First-principles data

MgHg$_2$O$_3$ (Cmc2$_1$) | DFT (r2SCAN) (remark: doubtful: it includes the strain energy of another functional's geometry) | ΔH$_f$: -1.11 eV/atom
MgLa (Pm$\bar{3}$m), in the unit cell of MgY | DFT-PBEsol | density of states within about 0.2 eV of the Fermi energy: 0.866 states/eV per atom | average v$_F$: 4.453 10⁵ m/s
ScGaSe2Te (#160) | PBE+D3(BJ) | unit-cell parameter a: 3.885 Å | lattice parameter c: 27.81 Å | density: 5.486 g/cm3 | mean nearest-neighbour distance: 2.676 Å
PbTiO2S (Pmm2), at 3 GPa | hybrid DFT (HSE06) | calculated lowest direct bandgap: 1.246 eV
AgCu$_3$O$_2$ (R$\bar{3}$m) | LDA (VWN) | calculated VBM–CBM gap: 0.70 eV
NaLiClI (R3m), pressure: 1 GPa | DFT-PBE | average volume per atom: 24.4 Å³/atom
orthorhombic CrVO$_4$, (010) biaxial strain, ε = +0.8% | PET-OMat-S (machine-learned potential) (remark: not the ground state) | average volume per atom: 12.4 Å³/atom; vs observed: unstrained CrVO4 (Cmcm): volume = 11.38 Å³/atom (diffraction)
HfN (P63/mmc), -1.2% uniaxial strain along [0001] | DFT-PBEsol | average volume per atom: 11.4 Å³/atom; vs observed: unstrained HfN (Fm-3m): volume = 11.53 Å³/atom (diffraction)
sinoite (Si$_2$N$_2$O), (001) biaxial strain, ε = +1% | DFT-PBE | CBM effective mass: 0.45 m_e
BaPbZr$_2$O$_6$ (Amm2), (100) biaxial strain, ε = -3% | DFT-PBEsol | distance from O to its farthest first-shell neighbor: 2.381 Å | strain perpendicular to the (100) plane: 1.824 %
InPS4 (I-4), at 4 GPa | PBEsol+D3(BJ) | direction-averaged hole mass m$_h$ (harmonic mean): 0.748 m_e
rock salt AgCl | r2SCAN+D3(BJ) (remark: without LO-TO splitting) | top zone-centre optical mode: 128 cm⁻¹; vs observed: highest zone-centre phonon = 105 cm⁻¹ (290 K, far-infrared reflection)
CdMg$_3$O$_4$, isolated sheet | DFT-PBEsol (remark: doubtful) | electron affinity (EA): 3.13 eV
TaNb$_3$As$_2$P$_2$ (Cm), (001) biaxial strain, ε = +1% | MACE-MPA-0 (machine-learned potential) | average volume per atom: 16.7 Å³/atom
wurtzite ZnO (P6$_3$mc), -1.5% axial strain in the [0001] direction | GW (G₀W₀@PBE) | calculated VBM–CBM gap: 2.09 eV; vs observed: unstrained ZnO (wurtzite, P63mc): band gap = 3.4 eV (300 K)
Ti$_2$CN (P4/mmm) | DFT (r2SCAN) | ΔH$_f$: -1.54 eV/atom
PbMnS3 (P63mc) | DFT (r2SCAN) | magnetization M: 0.61 μ_B/atom
Ba$_2$HfSnSe$_6$ (P$\bar{3}$m1) | SevenNet-l3i5 (machine-learned potential) (remark: without LO-TO splitting) | top zone-centre optical mode: 210 cm⁻¹
YMn2Ge2C (P4/mmm), spins ferromagnetic | RPBE | density of states within about 0.4 eV of the Fermi energy: 0.679 states/eV per atom | spin polarisation near the Fermi level: -13.80 % | largest atomic spin magnetic moment: 0.722 μB
Mn2Fe3CoNi4 (P4mm) | DFT (r2SCAN) | magnetization M: 1.96 μ_B/atom
NaBeSb (P6$_3$/mmc), (0001) biaxial strain, ε = -2.4% | DFT (r2SCAN) | energy relative to the unstrained structure: 14.65 meV atom⁻¹ | half-trace of the in-plane stress tensor (compression negative): -4.256 GPa
ZrGeO$_4$ (P2$_1$/c) | LAK | CBM effective mass: 0.55 m_e
TaMoSe$_3$Te, isolated sheet, under an in-plane biaxial strain of +2% | DFT (r2SCAN) | calculated VBM–CBM gap: 0.00 eV
SnGeSe2 (R-3m) | DFT-PBEsol | ΔH$_f$: -0.33 eV/atom